First-principles data

Within r2SCAN+rVV10, Ga4AlInN2As4 in P1 (remark: doubtful: it includes the strain energy of another functional's geometry) is found to have an excess enthalpy over a mechanical mixture of Cm Ga2AlNAs2 and Cm Ga2InNAs2 of 6.534 meV atom⁻¹.
Within DFT-PBEsol, BaAgAuSe2 in #67 is found to have a ΔHf of -0.84 eV/atom.
KLi2AsBr6 in #148 was studied in DFT (r2SCAN) (remark: without LO-TO splitting), where its highest optical phonon frequency at Γ equals 287 cm-1.
Within OFR2, MgYPdCu in #216 is found to have a mean atomic volume of 18.2 Å^3/atom.
SnSi2 in #141 (-0.8% biaxial strain in the (110) plane) was studied in DFT (r2SCAN), where its calculated Eg^dir equals 0.164 eV.
Cu3AsS4 in #215 (+0.8% biaxial strain in the (001) plane) was studied in DFT-PBEsol, where its min. optical phonon freq. at Γ (imag. as negative) equals 80.87 cm-1.
Si7C in #115 (-2.4% biaxial strain in the (110) plane, other dimensions held) was studied in DFT (r2SCAN), where its density of states within about 0.2 eV of the Fermi energy equals 0.033 states/eV per atom, its strain energy per atom equals 17.41 meV atom⁻¹ and its ⟨σ∥⟩ (tension positive) equals -7.022 GPa.
Within DFT (r2SCAN), Pd4Se in P-421c (+2.4% uniaxial strain along [001]) (remark: without LO-TO splitting) is found to have a highest optical phonon frequency at Γ of 219 cm-1.
Within DFT (r2SCAN), Cd5AuAg2 in #71 (remark: doubtful: two programs disagree under PBEsol) is found to have a mean atomic volume of 19.2 Å^3/atom.
Ga4NP2As in #25 was studied in hybrid DFT (HSE06), where its mean atomic volume equals 18.3 Å^3/atom.
MgScRu in #189 was studied in optB86b-vdW, where its ΔHf equals -0.22 eV/atom.
Within DFT (r2SCAN), VPt3 in #69 is found to have a mean atomic volume of 14.7 Å^3/atom. In the lab, VPt3 (Pm-3m) shows a volume of 14.49 Å³/atom (diffraction).
Within DFT-PBEsol, MgBeZnSe3 in #156 is found to have a min. optical phonon freq. at Γ (imag. as negative) of 44.49 cm-1, a mean high-frequency relative permittivity of 6.035, a directionally averaged long-wavelength refractive index of 2.457 and an extraordinary minus ordinary refractive index of -0.017.
Within HISS, Ag2AuSbTe4 in #121 (remark: doubtful) is found to have a calculated Eg of 0.23 eV.
CaHOBr in P63mc was studied in DFT-PBEsol (remark: without LO-TO splitting), where its highest optical phonon frequency at Γ equals 3563 cm-1.
BaMgAu2Zn2 in #164 (on the lattice of BaMgAu2Al2) was studied in MGGAC, where its density of states within about 0.2 eV of the Fermi energy equals 0.524 states/eV per atom.